Computed values

Experiment gives BaHf0.5Ti0.5O3 (alloy, amorphous) an optical gap of 4.6 eV (film, direct allowed transition fit, spectroscopic ellipsometry). At the HSE06 hybrid DFT level, tetragonal Ba2HfTiO6 (P4mm, #99) shows a computed band gap of 4.05 eV.
At the r2SCAN meta-GGA level, tetragonal La2Mn3CuGe4 (P-4m2, #115) shows a volume of 19.4 Å³ per atom.
As measured, BaAg (Pnma) has a volume of 35.86 Å³/atom (diffraction). At the r2SCAN meta-GGA level, BaAg (Pnma) shows a volume of 36.3 Å³ per atom.
At the r2SCAN meta-GGA level, tetragonal LaIrSi3 (I4mm, #107) shows a shear modulus of 73 GPa and a Young's modulus of 184 GPa.
At the DFT (PBEsol) level, ZrIrZn (Cmcm) shows a mean surface energy of the equilibrium shape of 1.93 J/m², a share of the equilibrium shape on its main form of face of 29 %, a flatness of the equilibrium shape of 1.131, an elongation of the equilibrium shape of 1.09, a sphericity of the equilibrium shape of 0.94 and a formation energy of a 5 nm particle of -0.460 eV per atom.
At the r2SCAN+rVV10 level, monoclinic SnS3 (P21/m, #11) shows an elongation of the equilibrium shape of 1.95, a flatness of the equilibrium shape of 1.225, a share of the equilibrium shape on its main form of face of 28 %, a mean surface energy of the equilibrium shape of 0.26 J/m², a formation energy of a 5 nm particle of -0.152 eV per atom and a sphericity of the equilibrium shape of 0.85.
At the r2SCAN meta-GGA level, MgZr3N (Cmcm) shows a volume of 18.7 Å³ per atom.
According to HSE06 with 10% exact exchange, tetragonal RuTaO4 (I41md, #109) (share: 10) has a band gap by HSE06 with 10% exact exchange of 0.00 eV.
According to the study of adsorption in HSE06+D4 (starting from r2SCAN's structures), the (100) face of B19 MoRh has an adsorption energy of CO by HSE06+D4 of -2.258 eV.
At the r2SCAN meta-GGA level, TiIrPt2 (P4/mmm) shows a volume of 14.7 Å³ per atom.
According to a search for hops corrected in HSE06 (with a learned potential, which alone relaxed some or all structures), monoclinic Na2Pb3Br8 (C2/m, #12) (remark: here with no correction for the supercell's size) has a migration barrier for Br by vacancies along the easiest path, by HSE06 of 0.37 eV.
According to r2SCAN meta-GGA, the (10-1) face of monoclinic Rb6AlSb3 (P21/m, #11) (remark: on (10−1), C next to Rb, H to Rb and Sb) has a barrier to splitting adsorbed CH4 in r2SCAN of 1.79 eV, a barrier to splitting gaseous CH4 in r2SCAN of 1.693 eV and a transition-state energy for splitting CH4 in r2SCAN of 1.69 eV.
According to r2SCAN meta-GGA, the (20-3) face of triclinic Sr8Ga16S31 (P1, #1) has a surface energy of 0.47 J/m².
According to r2SCAN+rVV10, the (2-1-12) face of trigonal SrGeTeO6 (P312, #149) has a surface energy of 1.18 J/m².
According to r2SCAN meta-GGA, hexagonal InMo3Te3 (P63/m, #176) has a formation energy of -0.30 eV per atom.
According to an estimate of Ce³⁺'s light (r2SCAN+U ΔSCF and a learned potential's force constants, scaled to measurement), GdCl3 (P63/m) has an estimated energy of Ce³⁺'s 5d-4f emission of 3.83 eV.